First-principles data

DD-RSH-CAM run on zincblende zinc oxide, strained +3.38% in shear between [110] and [001] (remark: doubtful: differences from other cells or methods may come from unequal k-meshes, smearings or other settings) finished: photon energy at which the absorption coefficient reaches 10 μm⁻¹ = 3.285 eV, reflectance R at λ = 589 nm = 11.94 %, real part of the complex refractive index at 589 nm = 2.056; vs observed: unstrained ZnO (wurtzite, P63mc): refractive index = 2.029 (one of two listed values)
MS1 run on SrBi2O6 (strontium bismuth oxide) in P-31m, No. 162, +1% [11-20] uniaxial strain finished: photon energy at which the absorption coefficient reaches 10 μm⁻¹ = 2.569 eV, reflectance R at λ = 589 nm = 17.98 %, real part of the complex refractive index at 589 nm = 2.463, extinction coefficient at 589 nm = 0.144, real part of the complex refractive index at 193 nm = 2.055, extinction coefficient at 193 nm = 0.699
PBE0 run on Al6PAs5 in R3, No. 146, lattice parameters set to Ga6PAs5 values finished: photon energy at which the absorption coefficient reaches 10 μm⁻¹ = 4.219 eV, reflectance R at λ = 589 nm = 23.08 %, real part of the complex refractive index at 589 nm = 2.849, extinction coefficient at 589 nm = 0.000, real part of the complex refractive index at 193 nm = 2.579, extinction coefficient at 193 nm = 3.153
r2SCAN run on CaHfN2 (calcium hafnium nitride) in I41/amd, No. 141 finished: photon energy at which the absorption coefficient reaches 10 μm⁻¹ = 2.173 eV, reflectance R at λ = 589 nm = 28.30 %, real part of the complex refractive index at 589 nm = 3.222, extinction coefficient at 589 nm = 0.386, real part of the complex refractive index at 193 nm = 2.431, extinction coefficient at 193 nm = 1.924
TPSSh run on CsLi3Ta4Se12 (cesium lithium tantalum selenide) in Im-3, No. 204 finished: photon energy at which the absorption coefficient reaches 10 μm⁻¹ = 0.236 eV, reflectance R at λ = 589 nm = 50.53 %, real part of the complex refractive index at 589 nm = 3.458, extinction coefficient at 589 nm = 2.844, real part of the complex refractive index at 193 nm = 2.013, extinction coefficient at 193 nm = 0.968
r2SCAN0 run on YSc3O6 (yttrium scandium oxide) in R-3, No. 148 finished: photon energy at which the absorption coefficient reaches 10 μm⁻¹ = 7.305 eV, reflectance R at λ = 589 nm = 9.209 %, real part of the complex refractive index at 589 nm = 1.871, extinction coefficient at 589 nm = 0.000, real part of the complex refractive index at 193 nm = 2.223, extinction coefficient at 193 nm = 0.000
r2SCAN run on Cs3GaF6 (cesium gallium fluoride) in I4/mmm, No. 139 finished: photon energy at which the absorption coefficient reaches 10 μm⁻¹ = 7.819 eV, reflectance R at λ = 589 nm = 4.355 %, real part of the complex refractive index at 589 nm = 1.528, extinction coefficient at 589 nm = 0.000, real part of the complex refractive index at 193 nm = 1.694, extinction coefficient at 193 nm = 0.000
PBEsol run on M'-lutetium tantalate in P2/c, No. 13, biaxial ε_∥ = +0.75%, (010) plane finished: photon energy at which the absorption coefficient reaches 10 μm⁻¹ = 4.513 eV, reflectance R at λ = 589 nm = 16.35 %, real part of the complex refractive index at 589 nm = 2.358, extinction coefficient at 589 nm = 0.000, real part of the complex refractive index at 193 nm = 2.425, extinction coefficient at 193 nm = 1.019
DD-RSH-CAM run on Mg6TiS8 (magnesium titanium sulfide) in Fm-3m, No. 225 finished: photon energy at which the absorption coefficient reaches 10 μm⁻¹ = 3.195 eV, reflectance R at λ = 589 nm = 17.51 %, real part of the complex refractive index at 589 nm = 2.439, extinction coefficient at 589 nm = 0.000, real part of the complex refractive index at 193 nm = 2.244, extinction coefficient at 193 nm = 0.395
HSE06 run on Ca2SnGeO6 in I4/m, on the lattice of Ca2TiGeO6 finished: photon energy at which the absorption coefficient reaches 10 μm⁻¹ = 6.158 eV, reflectance R at λ = 589 nm = 8.900 %, real part of the complex refractive index at 589 nm = 1.850, extinction coefficient at 589 nm = 0.000, real part of the complex refractive index at 193 nm = 2.109, extinction coefficient at 193 nm = 0.176
r2SCAN+D3(BJ) run on SiH4 (silane) in C2/c, No. 15, at 6 gigapascals finished: photon energy at which the absorption coefficient reaches 10 μm⁻¹ = 6.485 eV, reflectance R at λ = 589 nm = 9.940 %, real part of the complex refractive index at 589 nm = 1.921, extinction coefficient at 589 nm = 0.000, real part of the complex refractive index at 193 nm = 2.788, extinction coefficient at 193 nm = 0.126
HSE06 run on gamma-germanium nitride in Fd-3m, No. 227, biaxial ε_∥ = -0.8%, (110) plane finished: photon energy at which the absorption coefficient reaches 10 μm⁻¹ = 5.403 eV, reflectance R at λ = 589 nm = 16.25 %, real part of the complex refractive index at 589 nm = 2.351, extinction coefficient at 589 nm = 0.000, real part of the complex refractive index at 193 nm = 2.995, extinction coefficient at 193 nm = 0.470; vs observed: unstrained Ge3N4 (Fd-3m): refractive index = 2.4 (Brillouin scattering combined with laser ultrasonics)
TM run on γ-silicon nitride in Fd-3m, No. 227, biaxial ε_∥ = -1.5%, (111) plane finished: photon energy at which the absorption coefficient reaches 10 μm⁻¹ = 5.992 eV, reflectance R at λ = 589 nm = 15.70 %, real part of the complex refractive index at 589 nm = 2.312, extinction coefficient at 589 nm = 0.000, real part of the complex refractive index at 193 nm = 2.974, extinction coefficient at 193 nm = 0.294; vs observed: unstrained Si3N4 (amorphous): refractive index = 2.02 (at 633 nm)
PBEsol0 run on LaHfSbO6 in P312, -1% biaxial strain in the (11-20) plane finished: photon energy at which the absorption coefficient reaches 10 μm⁻¹ = 6.671 eV, reflectance R at λ = 589 nm = 9.048 %, real part of the complex refractive index at 589 nm = 1.860, extinction coefficient at 589 nm = 0.000, real part of the complex refractive index at 193 nm = 2.315, extinction coefficient at 193 nm = 0.050
r2SCAN run on Ba2BiSbO6 in R-3, No. 148, biaxial ε_∥ = +0.5%, (0001) plane finished: photon energy at which the absorption coefficient reaches 10 μm⁻¹ = 3.269 eV, reflectance R at λ = 589 nm = 16.11 %, real part of the complex refractive index at 589 nm = 2.341, extinction coefficient at 589 nm = 0.000, real part of the complex refractive index at 193 nm = 2.159, extinction coefficient at 193 nm = 0.851
HSEsol run on ZnGeF6 (zinc hexafluorogermanate) in P-31c, No. 163 finished: photon energy at which the absorption coefficient reaches 10 μm⁻¹ = 8.093 eV, reflectance R at λ = 589 nm = 3.205 %, real part of the complex refractive index at 589 nm = 1.436, extinction coefficient at 589 nm = 0.000, real part of the complex refractive index at 193 nm = 1.535, extinction coefficient at 193 nm = 0.000
HSE06 run on Ga2Al3InN6 in P1 finished: photon energy at which the absorption coefficient reaches 10 μm⁻¹ = 4.365 eV, reflectance R at λ = 589 nm = 15.34 %, real part of the complex refractive index at 589 nm = 2.287, extinction coefficient at 589 nm = 0.000, real part of the complex refractive index at 193 nm = 2.783, extinction coefficient at 193 nm = 0.616
revPBE0 run on Zn3Al2S5Se in R3, No. 146 finished: photon energy at which the absorption coefficient reaches 10 μm⁻¹ = 5.176 eV, reflectance R at λ = 589 nm = 14.50 %, real part of the complex refractive index at 589 nm = 2.230, extinction coefficient at 589 nm = 0.000, real part of the complex refractive index at 193 nm = 3.287, extinction coefficient at 193 nm = 0.810
HSE06 run on NaClF6 in R-3 finished: photon energy at which the absorption coefficient reaches 10 μm⁻¹ = 4.247 eV, reflectance R at λ = 589 nm = 8.039 %, real part of the complex refractive index at 589 nm = 1.792, extinction coefficient at 589 nm = 0.000
HSEsol run on YbBO3 in R-3c finished: photon energy at which the absorption coefficient reaches 10 μm⁻¹ = 8.186 eV, reflectance R at λ = 589 nm = 7.292 %, real part of the complex refractive index at 589 nm = 1.740, extinction coefficient at 589 nm = 0.000, real part of the complex refractive index at 193 nm = 1.950, extinction coefficient at 193 nm = 0.000; vs observed: YbBO3 (phase not stated): refractive index = 1.822 (at 589 nm, greatest principal value)
HSE06+D3(BJ) run on AuCl3 (gold(III) chloride) in P21/c, No. 14, (001) plane strained biaxially by +2.25%, remaining dimensions unchanged finished: photon energy at which the absorption coefficient reaches 10 μm⁻¹ = 2.849 eV, reflectance R at λ = 589 nm = 15.61 %, real part of the complex refractive index at 589 nm = 2.307, extinction coefficient at 589 nm = 0.000, real part of the complex refractive index at 193 nm = 0.904, extinction coefficient at 193 nm = 0.155
GW (G0W0 from HSE06) run on Bi6O8S in R-3, No. 148 finished: photon energy at which the absorption coefficient reaches 10 μm⁻¹ = 3.754 eV, reflectance R at λ = 589 nm = 19.02 %, real part of the complex refractive index at 589 nm = 2.547, extinction coefficient at 589 nm = 0.000, real part of the complex refractive index at 193 nm = 2.157, extinction coefficient at 193 nm = 1.595
PBE0 run on Rb2Ag2SnSe4 (rubidium silver tin selenide) in C222, No. 21 finished: photon energy at which the absorption coefficient reaches 10 μm⁻¹ = 3.389 eV, reflectance R at λ = 589 nm = 15.48 %, real part of the complex refractive index at 589 nm = 2.297, extinction coefficient at 589 nm = 0.000, real part of the complex refractive index at 193 nm = 2.572, extinction coefficient at 193 nm = 1.160
ωB97X run on H2Ca2O3 in P-3m1, No. 164, +1.6% strain along [11-20], no Poisson relaxation finished: photon energy at which the absorption coefficient reaches 10 μm⁻¹ = 10.94 eV, reflectance R at λ = 589 nm = 4.012 %, real part of the complex refractive index at 589 nm = 1.501, extinction coefficient at 589 nm = 0.000, real part of the complex refractive index at 193 nm = 1.566, extinction coefficient at 193 nm = 0.000